{"formula": "TiZr3Se8", "sg": "P-43m, No. 215", "xc": "LDA", "energy of formation [eV/atom]": -1.07}
{"formula": "CrPtO2", "sg": "C2/m, No. 12", "case": "+3% [001] uniaxial strain", "xc": "r2SCAN+rVV10", "net moment [μB/atom]": 0.00}
{"formula": "Al8Se5S3", "sg": "Pm", "case": "+1.6% biaxial strain in the (001) plane", "xc": "HSE06@PBE", "calculated band gap [eV]": 1.77}
{"formula": "CoNi3", "sg": "R-3m", "case": "-1.5% uniaxial strain along [0001]", "experiment": "unstrained CoNi3 (alloy, Fm-3m): ordered moment 1.9 μB (for Co, neutron diffuse scattering)", "xc": "LDA", "density of states within about 0.2 eV of the Fermi level [states/eV per atom]": 1.281, "mean Fermi velocity [10⁵ m/s]": 2.794, "spin polarisation near the Fermi level [%]": -72.42, "largest spin moment on one atom [μB]": 1.563}
{"formula": "ZnCdS2", "sg": "P3m1, No. 156", "case": "+4.5% biaxial strain parallel to (11-20), zero out-of-plane strain", "xc": "HSE06@PBE", "calculated smallest direct gap [eV]": 1.965}
{"formula": "Ru2VBa3O9", "sg": "P63/mmc, No. 194", "xc": "PBE+U", "energy of formation [eV/atom]": -2.47}
{"formula": "platinum silicide", "sg": "Pm-3m, No. 221", "case": "in the CoSi lattice", "xc": "GGA-PBE", "mean distance to the nearest neighbour [Å]": 2.413, "mean distance from the Pt site to its 8 nearest neighbours [Å]": 2.413}
{"formula": "Mn2LiS4", "sg": "Fd-3m, No. 227", "xc": "r²SCAN", "remark": "doubtful", "density of states within about 0.4 eV of the Fermi level [states/eV per atom]": 0.390, "spin polarisation near the Fermi level [%]": 77.07}
{"formula": "InGaSe2", "sg": "P-6m2", "xc": "LDA", "volume [Å³/atom]": 25.6}
{"formula": "manganese(II) telluride", "sg": "I-4m2, No. 119", "experiment": "MnTe (hexagonal, P63/mmc): Debye temperature 160 K", "xc": "LDA", "elastic Debye temperature [K]": 83.71}
{"formula": "In2TeSe", "sg": "P63mc, No. 186", "xc": "r2SCAN+D3(BJ)", "hole mass (harmonic mean over directions) [m_e]": 0.184, "shear modulus (Hill average) [GPa]": 13.39, "Young's modulus (Hill average) [GPa]": 33.84, "elastic constant C11 [GPa]": 60.55, "elastic constant C12 [GPa]": 18.97}
{"formula": "LuTiSeO6", "sg": "P312", "xc": "MACE-MPA-0 (machine-learned potential)", "remark": "without LO-TO splitting", "top optical phonon [cm-1]": 645}
{"formula": "antiperovskite ZnCo3C", "xc": "GGA-PBEsol", "volume [Å³/atom]": 10.1}
{"formula": "W2Mg", "sg": "Fd-3m, No. 227", "xc": "GGA-PBE", "bulk modulus [GPa]": 166}
{"formula": "germania", "sg": "P42/nmc, No. 137", "experiment": "GeO2 (phase not stated): density 4.28 g/cm³", "xc": "PBE+D3(BJ)", "density [g/cm³]": 4.900, "mean distance to the nearest neighbour [Å]": 1.800, "lattice constant a [Å]": 3.058, "mean distance from the O site to its 2 nearest neighbours [Å]": 1.800}
{"formula": "selenium", "sg": "P3121, No. 152", "experiment": "volume 26.10 Å³/atom (diffraction)", "xc": "r2SCAN+rVV10", "volume [Å³/atom]": 26.8}
{"formula": "PbSnGeSi3N8", "sg": "Pm, No. 6", "case": "under biaxial strain of -2% in the (001) plane", "xc": "PET-MAD-S 1.6 (machine-learned potential)", "volume [Å³/atom]": 12.3}
{"formula": "AlGaN2", "sg": "P3m1, No. 156", "case": "under biaxial strain of -0.75% in the (11-20) plane", "xc": "GGA-PBE", "static permittivity": 9.5}
{"formula": "ZnMgO2", "sg": "P3m1, No. 156", "case": "under biaxial strain of +0.5% in the (0001) plane", "xc": "LDA", "lowest optical phonon at the zone centre (negative if imaginary) [cm⁻¹]": 136.6, "mean electronic relative permittivity": 3.724}
{"formula": "tetragonal lanthanum oxychloride", "case": "under biaxial strain of -1.5% in the (001) plane", "experiment": "LaOCl (P4/nmm): static permittivity 10.8 (nanostructure, along c)", "xc": "GGA-PBE", "static permittivity": 16.3}
{"formula": "MnCo", "sg": "P-6m2, No. 187", "xc": "GGA-PBE", "remark": "doubtful", "density of states within about 0.2 eV of the Fermi level [states/eV per atom]": 1.378, "mean Fermi velocity [10⁵ m/s]": 3.041}
{"formula": "Mo3HfN4", "sg": "Cmmm, No. 65", "xc": "vdW-DF-C09", "remark": "without LO-TO splitting", "top optical phonon [cm-1]": 583}
{"formula": "t-zirconium dioxide", "experiment": "highest zone-centre phonon 648 cm⁻¹ (tetragonal, powder, Raman spectroscopy)", "xc": "r2SCAN+SOC", "remark": "without LO-TO splitting", "top optical phonon [cm-1]": 647}
{"formula": "ZnMg3O4", "sg": "R3m, No. 160", "case": "under biaxial strain of +1% in the (0001) plane", "xc": "GGA-PBE", "calculated smallest direct gap [eV]": 2.278}
{"formula": "B2 NiAl", "sg": "Pm-3m", "case": "+1% biaxial strain in the (001) plane", "experiment": "unstrained NiAl (Pm-3m): volume 11.96 Å³/atom (diffraction)", "xc": "GGA-PBE", "volume [Å³/atom]": 12.2}
{"formula": "CoP6Te2", "sg": "P-62m, No. 189", "xc": "GGA-PBE", "volume [Å³/atom]": 21.5}
{"formula": "silicon carbide", "sg": "Pmm2, No. 25", "experiment": "SiC (phase not stated): density 3.21 g/cm³ (pore-free)", "xc": "r²SCAN", "density [g/cm³]": 3.124, "mean distance to the nearest neighbour [Å]": 1.823, "lattice constant a [Å]": 2.918, "lattice constant b [Å]": 6.710, "lattice constant c [Å]": 4.354, "mean distance from the C site to its 4 nearest neighbours [Å]": 1.792}
{"formula": "Al2GaAs3", "sg": "Cmcm, No. 63", "case": "under 2 GPa", "xc": "GGA-PBEsol", "density of states within about 0.4 eV of the Fermi level [states/eV per atom]": 0.371}
{"formula": "GaScYN3", "sg": "P3m1, No. 156", "case": "in the YScInN3 lattice", "xc": "HSE06", "calculated band gap [eV]": 1.83}
{"formula": "ScCo4Si", "sg": "P-6m2", "xc": "PET-OMat-S (machine-learned potential)", "volume [Å³/atom]": 12.9}
{"formula": "Ni4Ta4Si7", "sg": "I4/mmm, No. 139", "xc": "GGA-PBE", "lattice constant a [Å]": 12.62, "lattice constant c [Å]": 4.986}
{"formula": "Ta3SbO10", "sg": "P4mm, No. 99", "xc": "GGA-PBEsol", "hole mass (harmonic mean over directions) [m_e]": 1.538}